DFT (r2SCAN) gives NiPdCoFe<sub>3</sub> in P4mm (remark: doubtful: it includes the strain energy of another functional's geometry) a formation enthalpy of -0.04 eV per atom.
WC predicts that HfBi<sub>2</sub>CaO<sub>6</sub> in R3 (pressurized to 8 GPa) has a calculated band gap of 3.08 eV.
PET-OMat-S (machine-learned potential) gives Mo<sub>5</sub>Nb<sub>2</sub> in R-3m a bulk modulus B of 229 GPa.
DFT (r2SCAN) predicts that Ba2LuWO6 in No. 225 has a mean atomic volume of 14.5 A^3/atom.
DFT (r2SCAN) predicts that ScYCO in P6<sub>3</sub>mc (in the YAlCO lattice) has a mean NN distance of 2.059 Å and an average distance from the Sc site to the atoms in its nearest-neighbour shell of 1.953 Å.
DFT (r2SCAN) predicts that Zr<sub>4</sub>ZnC<sub>2</sub>Bi in P-6m2 (+1% equibiaxial strain in (10-10)) has a calculated band gap of 0.00 eV.
DFT (r2SCAN) predicts that TiTaRu2Al4 in P4mm has a mean atomic volume of 15.6 A^3/atom.
DFT (r2SCAN) predicts that UNi2In in Fm-3m has a formation enthalpy of -0.09 eV per atom.
hybrid DFT (HSE06) gives Sn<sub>4</sub>La<sub>3</sub>Ge<sub>2</sub> in C2/m a formation enthalpy of -0.65 eV per atom.
PBEsol+D3(BJ) gives AlGaBP<sub>3</sub> in Imm2 a harmonic mean of the directional hole effective masses of 0.281 m_0.
hybrid DFT (HSE06) gives CaZnBiSb in I4/mmm (+1% biaxial strain in the (100) plane, other dimensions held) a calculated band gap of 0.00 eV.
MACE-MPA-0 (machine-learned potential) predicts that cesium tetrabromomanganate in I4/mmm (remark: not the ground state; without LO-TO splitting) has a highest optical phonon frequency at Γ of 144 cm-1.
MACE-MPA-0 (machine-learned potential) predicts that CuRu<sub>4</sub> in I4/m has a mean atomic volume of 13.5 A^3/atom.
hybrid DFT (HSE06) predicts that CaAg4P2 in R-3m has a calculated band gap of 0.00 eV.
hybrid DFT (HSE06) gives InLaGeN<sub>2</sub>O<sub>2</sub> in P3m1 a calculated smallest valence-to-conduction band gap at the same k-point of 2.148 eV.
DFT-PBEsol gives Mn<sub>3</sub>B<sub>4</sub> in Immm (-0.8% equibiaxial strain in (100)) a magnetic moment per atom of 0.63 μ_B/atom.
r²SCAN+D3(BJ) gives CdI2-type silicon(IV) sulfide (under +2.25% shear between [0001] and [11-20]) an E<sub>strained</sub> − E<sub>unstrained</sub> of 0.298 meV per atom and a σ<sub>shear</sub> of 0.234 GPa.
DFT (r2SCAN) predicts that wolframite-type GaTaO4 in P2/c (+2% biaxial strain in the (001) plane) has an electron effective mass m* of 0.92 m_0.
hybrid DFT (HSE06) gives Ca2HfTiO6 in I4/m (at 3 GPa) (remark: doubtful) an electron effective mass m* of 0.91 m_0.
PET-OMat-S (machine-learned potential) predicts that B2 VRu in Pm-3m (at 4 GPa) has a mean atomic volume of 13.3 A^3/atom. When VRu (Pm-3m) at ambient pressure is measured, the volume is 13.50 Å³/atom (diffraction).
hybrid DFT (HSE06) gives ZnSnSb2 in I-42d (-3% biaxial strain in the (110) plane, other dimensions held) a calculated band gap of 0.63 eV. Measurements on unstrained ZnSnSb2 (chalcopyrite, I-42d) find a band gap of 0.4 eV.
DFT-PBEsol predicts that spinel trisilicon tetranitride (+3% equibiaxial strain in (111)) has an E<sub>onset</sub> (α = 10 μm⁻¹) of 5.273 eV, a spectral reflectance at 589 nm of 17.39 %, an optical constant n at 589 nm of 2.431, an extinction coefficient k at 589 nm of 0.000, an optical constant n at 193 nm of 3.248 and an extinction coefficient k at 193 nm of 0.612. As measured, unstrained Si3N4 (amorphous) has a refractive index of 2 (at 1060 nm, 298 K).
DFT-PBEsol predicts that delta-WN in P-6m2 (+1.5% uniaxial strain along [0001]) has a mean atomic volume of 10.2 A^3/atom. In experiments on unstrained WN (P-6m2), the volume is 10.23 Å³/atom (diffraction).
TM gives L12 Rh<sub>3</sub>V (+1.6% equibiaxial strain in (111)) a density of electronic states g(E) within roughly 0.2 eV on either side of the Fermi level of 0.599 states/eV per atom, an average Fermi velocity of 4.713 10⁵ m/s, an E<sub>strained</sub> − E<sub>unstrained</sub> of 12.31 meV per atom and an average in-plane normal stress (+ tensile, − compressive) of 9.320 GPa.
DFT (r2SCAN) predicts that BaAl2Fe2O7 in P63/m (at 4.5 GPa) (remark: doubtful) has a harmonic mean of the directional hole effective masses of 1.856 m_0.
vdW-DF3-opt1 gives Pd5Cu in P4/mmm a density of electronic states g(E) within roughly 0.2 eV on either side of the Fermi level of 1.817 states/eV per atom.
hybrid DFT (HSE06) gives BeAs<sub>2</sub> in C2/c (ε<sub>biax</sub> = +1.6% in the (001) plane, all other strains zero) a calculated smallest valence-to-conduction band gap at the same k-point of 1.039 eV, a harmonic mean of the directional hole effective masses of 0.217 m_0, an E<sub>strained</sub> − E<sub>unstrained</sub> of 5.308 meV per atom and an average in-plane normal stress (+ tensile, − compressive) of 2.805 GPa.
DD-r²SCANH predicts that Sr<sub>2</sub>SeI<sub>2</sub> in P-3m1 (in the Sr<sub>2</sub>TeI<sub>2</sub> lattice) has a calculated smallest valence-to-conduction band gap at the same k-point of 5.167 eV.
rVV10 gives C<sub>4</sub>H<sub>12</sub>P<sub>10</sub>S<sub>8</sub> in P-1 (pressurized to 2 GPa) a unit-cell parameter a of 5.884 Å, a unit-cell parameter b of 8.392 Å, a unit-cell parameter c of 10.91 Å, a density of 2.062 g/cc, a mean NN distance of 1.623 Å and a shortest P–X distance (X in the first shell) of 1.410 Å.
MACE-MPA-0 (machine-learned potential) predicts that MnSrF<sub>6</sub> in P312 (remark: without LO-TO splitting) has a highest optical phonon frequency at Γ of 543 cm-1.
DFT (r2SCAN) predicts that In4AlP2Sb3 in C2 has a shortest In–X distance (X in the first shell) of 2.574 Å and a largest In–ligand distance in the first coordination shell of 2.821 Å.
r²SCAN+D3(BJ) gives C<sub>3</sub>S<sub>8</sub> in P-1 a unit-cell parameter a of 4.332 Å, a unit-cell parameter b of 9.095 Å, a unit-cell parameter c of 11.71 Å, a density of 2.168 g/cc and a mean NN distance of 1.741 Å. In the lab, it shows a = 4.42, b = 9.136, c = 11.762 Å (X-ray diffraction, on the paper's own axes).